Simulation summary

crystal & symmetry & case & experiment & theory & remark & result \\
\hline
Ba$_2$BiNbO$_6$ & C2/c & Zr substitutional on Bi, 1 in 4 & Ba2BiNbO6 (double perovskite, R-3): band gap = 2.8 eV (film, 300 K, UV-vis-NIR absorption) & DD-RSH-CAM & - & computed widest gap near the Fermi level 2.078 eV; computed gap between filled and empty levels 1.590 eV; net spin moment of the cell 1 μB; largest spin moment on one atom 0.509 μB \\
GaIn$_3$S$_3$Te & Pm & - & - & HSE06 hybrid DFT & - & computed widest gap near the Fermi level 1.826 eV; computed gap between filled and empty levels 1.826 eV \\
Cs$_2$F$_5$Mn & P4/mmm & - & - & TASK & not the ground state; doubtful & computed widest gap near the Fermi level 2.578 eV \\
Br$_{12}$NiSc$_7$ & R$\bar{3}$ & - & - & r2SCAN+rVV10 & - & computed widest gap near the Fermi level 0.319 eV; computed gap between filled and empty levels 0.275 eV \\
Ca3Co2O6 & R-3c & Ir substituting for Co (site 1 of 2), 1 in 8 & Ca3Co2O6 (R-3c): band gap = 1.55 eV (film, 100 nm, optical absorption) & HISS & doubtful & computed widest gap near the Fermi level 2.084 eV \\
KO$_3$Ta & Cmmm & neutral interstitial H, 30-atom cell & undoped KO3Ta (perovskite): band gap = 3.5 eV (indirect) & r2SCAN meta-GGA & - & computed widest gap near the Fermi level 2.909 eV; computed gap between filled and empty levels 0.000 eV \\
HgZnSeTe & P1 & neutral Se vacancy (next to 2 Hg and 2 Zn), 32-atom cell & - & HSE06 hybrid DFT & - & computed widest gap near the Fermi level 1.462 eV; computed gap between filled and empty levels 1.462 eV \\
half-Heusler RhSbTi & - & Ta substitutional on Ti, 1 in 8 & - & optB88-vdW & - & computed widest gap near the Fermi level 0.805 eV; computed gap between filled and empty levels 0.000 eV \\
YAB (Al$_3$B$_4$O$_{12}$Y) & R32 & - & optical gap = 7.5 eV (ultraviolet transmission cutoff) & DD-RSH-CAM & - & computed widest gap near the Fermi level 9.850 eV; computed gap between filled and empty levels 9.850 eV \\
FrN$_2$V & Fd$\bar{3}$m & Ta substitutional on vanadium, 1 in 8 & - & DFT (PBEsol) & - & computed widest gap near the Fermi level 0.661 eV; computed gap between filled and empty levels 0.661 eV \\
Ga$_9$S$_3$Se$_5$Te & P31m & close pair & - & HSE06+D3 & - & computed widest gap near the Fermi level 1.726 eV; computed gap between filled and empty levels 1.726 eV; interaction energy of the pair (negative for attraction) 0.082 eV \\
TiAl2Cl8 & C2/c & neutral Al-on-Ti antisite, 44-atom cell & - & rVV10 & - & computed widest gap near the Fermi level 2.936 eV; computed gap between filled and empty levels 0.194 eV \\